DFT results

Crystal; Symmetry; System; experiment; Theory; Remark; Result
monoclinic Ta2MoWSe8; Pm; -; -; r2SCAN+D3(BJ); doubtful: the cell may not be fully relaxed; electronic DOS in a window of about ±0.4 eV centered on the Fermi energy 0.355 states/eV per atom
cubic HfCo4Ag; F-43m; -; -; DFT (r2SCAN); -; "electronic DOS in a window of about ±0.4 eV centered on the Fermi energy 0.927 states/eV per atom; spin polarisation near the Fermi level -56.01 %; largest local magnetic moment (spin contribution) 1.758 μ_B"
cubic Cs2VBr6; Fm-3m; Te_Br center, 1-in-24 replacement; -; r2SCAN+rVV10; doubtful: the cells may differ in a second way, such as a distortion that only some of them made, so their differences needn't come from the stated change; "electronic DOS in a window of about ±0.4 eV centered on the Fermi energy 0.280 states/eV per atom; spin polarisation near the Fermi level 80.86 %; largest local magnetic moment (spin contribution) 1.533 μ_B"
Ta4FeP; P4/mcc; W substituting for Ta, 1 in 16; -; TM; -; electronic DOS in a window of about ±0.4 eV centered on the Fermi energy 0.784 states/eV per atom
trigonal InGa2N2As; P3m1; neutral V_Ga center (next to 1 N), cell size N_atoms = 24; -; DFT (LDA); -; electronic DOS in a window of about ±0.4 eV centered on the Fermi energy 0.183 states/eV per atom
Hf2ZrTi5N8; R3m; Cr substituting for Ti (site 4 of 5), 20% Cr; -; DFT (r2SCAN); -; "electronic DOS in a window of about ±0.4 eV centered on the Fermi energy 0.340 states/eV per atom; spin polarisation near the Fermi level -8.93 %; net magnetic moment of the simulation cell (spin only) 1.804 μ_B; largest local magnetic moment (spin contribution) 2.389 μ_B"
Nb6CoRh; Pm-3; -; -; DFT (r2SCAN); -; "electronic DOS in a window of about ±0.4 eV centered on the Fermi energy 0.875 states/eV per atom; Voigt–Reuss–Hill shear modulus 90.62 GPa; E_Hill 237.3 GPa; second-order elastic constant C11 389.6 GPa; second-order elastic constant C12 116.1 GPa; second-order elastic constant C44 68.42 GPa"
hexagonal CoAl3; P6_3/mmc; neutral V_Co center, cell size N_atoms = 32; -; OFR2; -; electronic DOS in a window of about ±0.4 eV centered on the Fermi energy 0.265 states/eV per atom
Nb14MoIn; P4/mmm; neutral H interstitial, 32-atom cell; -; SOGGA11; -; electronic DOS in a window of about ±0.4 eV centered on the Fermi energy 1.035 states/eV per atom
tetragonal HfNi2Si2; I4/mmm; Li_Si center, x_Li = 10%; -; HISS; -; electronic DOS in a window of about ±0.4 eV centered on the Fermi energy 0.350 states/eV per atom
BaBiO3; P-1; Te substituting for Bi (site 2 of 2), 1 in 6; -; DFT (r2SCAN); -; electronic DOS in a window of about ±0.4 eV centered on the Fermi energy 0.092 states/eV per atom
Sr5Ga5Bi; P-6m2; neutral Bi-on-Ga antisite (12-fold site), 33-atom cell; -; SG4; -; electronic DOS in a window of about ±0.4 eV centered on the Fermi energy 0.407 states/eV per atom
Pt3Se4Te2; R3; -; -; optB88-vdW; -; electronic DOS in a window of about ±0.4 eV centered on the Fermi energy 0.336 states/eV per atom
La4Co3NiO10; P-1; -; -; DFT (PBEsol); -; "electronic DOS in a window of about ±0.4 eV centered on the Fermi energy 0.563 states/eV per atom; spin polarisation near the Fermi level -74.80 %; largest local magnetic moment (spin contribution) 1.530 μ_B; energy of mixing ΔE_mix (reference states: La2Ni2O5 and La2Co2O5, both in space group C2/c) 11.52 meV atom⁻¹"
C15 Laves phase TaV2; -; Pb_V center, 1-in-16 replacement; -; WC; -; electronic DOS in a window of about ±0.4 eV centered on the Fermi energy 0.953 states/eV per atom
Rb2AcOsO6; Fm-3m; Cl substituting for O, 4.17% Cl; -; v2-sregTM; -; electronic DOS in a window of about ±0.4 eV centered on the Fermi energy 0.516 states/eV per atom
orthorhombic Sc2Pt3IrGe4; C222; Sn_Ge center (site 1 of 3), 1-in-12 replacement; -; TM; -; electronic DOS in a window of about ±0.4 eV centered on the Fermi energy 0.444 states/eV per atom
tetragonal Y2CdGe2; P4/mbm; Ga_Ge center, 1-in-12 replacement; -; DFT (r2SCAN); -; electronic DOS in a window of about ±0.4 eV centered on the Fermi energy 0.309 states/eV per atom
orthorhombic Y2Ga6As3N5; Amm2; -; -; DFT (PBEsol); -; electronic DOS in a window of about ±0.4 eV centered on the Fermi energy 0.052 states/eV per atom
cubic La3CSb; Pm-3m; -; -; HISS; -; electronic DOS in a window of about ±0.4 eV centered on the Fermi energy 0.555 states/eV per atom
monoclinic Mg3Cu8Zn; Cm; neutral V_Cu center (site 5 of 6), cell size N_atoms = 36; -; DFT (r2SCAN); -; electronic DOS in a window of about ±0.4 eV centered on the Fermi energy 0.348 states/eV per atom
tetragonal NiBiO4; I4_1md; -; -; DFT (PBEsol); -; "electronic DOS in a window of about ±0.4 eV centered on the Fermi energy 0.361 states/eV per atom; spin polarisation near the Fermi level -32.37 %; largest local magnetic moment (spin contribution) 0.647 μ_B"
triclinic Mg2Zr4In9Pb; P1; dopants on mutually distant sites; -; optB88-vdW; -; electronic DOS in a window of about ±0.4 eV centered on the Fermi energy 0.487 states/eV per atom
trigonal TaNb2CN2; P3m1; -; -; SOGGA; -; electronic DOS in a window of about ±0.4 eV centered on the Fermi energy 0.318 states/eV per atom
tetragonal Ti2Ag; I4/mmm; Bi_Ag center, 1-in-9 replacement; -; DFT (r2SCAN); -; electronic DOS in a window of about ±0.4 eV centered on the Fermi energy 0.831 states/eV per atom
monoclinic Y15LuAs2P6Te8; Cm; -; -; OFR2; -; electronic DOS in a window of about ±0.4 eV centered on the Fermi energy 0.363 states/eV per atom
orthorhombic V13Pd3; Amm2; neutral Va_V center (site 3 of 7), cell size N_atoms = 32; -; HISS; -; electronic DOS in a window of about ±0.4 eV centered on the Fermi energy 0.744 states/eV per atom
Ti4SnBiN2; P-6m2; -; -; DFT (LDA); -; electronic DOS in a window of about ±0.4 eV centered on the Fermi energy 0.595 states/eV per atom
tetragonal MgTi2O4; I4_1/amd; Cd_Ti center, 1-in-8 replacement; -; DFT (PBEsol); -; "electronic DOS in a window of about ±0.4 eV centered on the Fermi energy 0.486 states/eV per atom; spin polarisation near the Fermi level 5.11 %; net magnetic moment of the simulation cell (spin only) 0.757 μ_B; largest local magnetic moment (spin contribution) 0.139 μ_B"
CaRhCu4; F-43m; Zn substituting for Cu, 1 in 16; -; DFT (PBEsol); -; electronic DOS in a window of about ±0.4 eV centered on the Fermi energy 0.437 states/eV per atom
Heusler TiCo2Al; -; -; ordered moment = 0.35 μB (for Co); optB88-vdW; -; "electronic DOS in a window of about ±0.4 eV centered on the Fermi energy 0.587 states/eV per atom; spin polarisation near the Fermi level 39.21 %; largest local magnetic moment (spin contribution) 0.564 μ_B"
TlSe-type InGaSe2; -; Cd_Ga center, 1-in-8 replacement; -; AM05; -; electronic DOS in a window of about ±0.4 eV centered on the Fermi energy 0.229 states/eV per atom